Simulation summary

According to HSE06, SrYAl4 (F-43m, #216) has a volume of 21.8 Å³ per atom.

At the SevenNet-0 (machine-learned potential) level, Ge5Si2C (P3m1, #156) shows a volume of 19.4 Å³ per atom.

At the r2SCAN level, AuTaF6 (P42/mcm) shows a volume of 15.1 Å³ per atom.

According to PBEsol, HfZrCu (P4/mmm, #123) has a volume of 18.4 Å³ per atom.

At the HSE06 level, lead tin fluoride (PbSnF4) (Amm2, #38) (remark: doubtful: it relaxed to a cell whose proportions differ from the given one's by over 8%) shows a volume of 18.8 Å³ per atom.

According to non-SCC DFTB (tight binding), silicon carbide (SiC) (I212121, #24) (-1% biaxial strain in the (001) plane) has a volume of 12.0 Å³ per atom. When unstrained SiC (R3m) is measured, the volume is 10.33 Å³/atom (diffraction).

At the LDA level, indium arsenate (InAsO4) (I41/amd, #141) shows a volume of 11.8 Å³ per atom.

At the HSE06+D3(BJ) level, ZrSeTe (P-3m1) shows a volume of 25.7 Å³ per atom.

At the LDA level, Co2GaGe (Fm-3m, #225) shows a volume of 11.4 Å³ per atom.

At the SCAN+rVV10 level, RbAlSiO4 (I-4) shows a volume of 16.1 Å³ per atom.

At the r2SCAN level, Au2Ag8InSb (C2/m, #12) (at 10 GPa) shows a volume of 16.9 Å³ per atom.

According to MACE-MPA-0 (machine-learned potential), BaCuNiGa (R3m) has a volume of 22.9 Å³ per atom.

At the r2SCAN+SOC level, V4GaGeC2 (P-6m2, #187) shows a volume of 11.8 Å³ per atom.

At the rSCAN level, BaSrAuBi (F-43m, #216) shows a volume of 34.4 Å³ per atom.

At the HSE06 level, LuVSe4 (I41/a, #88) shows a volume of 24.3 Å³ per atom.

According to vdW-DF3-opt2, CsRb2NbSe3Te (Cm, #8) has a volume of 38.0 Å³ per atom.

At the Tersoff (force field) level, gallium nitride (GaN) (+1% biaxial strain in the (10-10) plane) shows a volume of 11.5 Å³ per atom. When unstrained GaN (P63mc) is measured, the volume is 11.52 Å³/atom (diffraction).

At the PET-OMat-S (machine-learned potential) level, Nb2CuAl3 (R-3m, #166) shows a volume of 15.3 Å³ per atom.

According to r2SCAN, NaLiTe (F-43m, #216) has a volume of 27.8 Å³ per atom. When NaLiTe (Pnma) is measured, the volume is 25.07 Å³/atom (diffraction).

According to r2SCAN, CdSiN2 (I-42d, #122) (+1.2% biaxial strain in the (001) plane) has a volume of 11.8 Å³ per atom.

At the PBEsol level, ScZrLiZn (P4mm) shows a volume of 18.6 Å³ per atom.

At the LDA level, niobium (Nb) (Fddd, #70) (-0.75% biaxial strain in the (010) plane) shows a volume of 17.3 Å³ per atom. In the lab, unstrained Nb (Im-3m) shows a volume of 18.07 Å³/atom (diffraction).

At the rev-vdW-DF2 level, ZrOSe (P4/nmm) shows a volume of 15.1 Å³ per atom.

At the LDA level, CoPt2Pd (P4/mmm, #123) shows a volume of 13.6 Å³ per atom.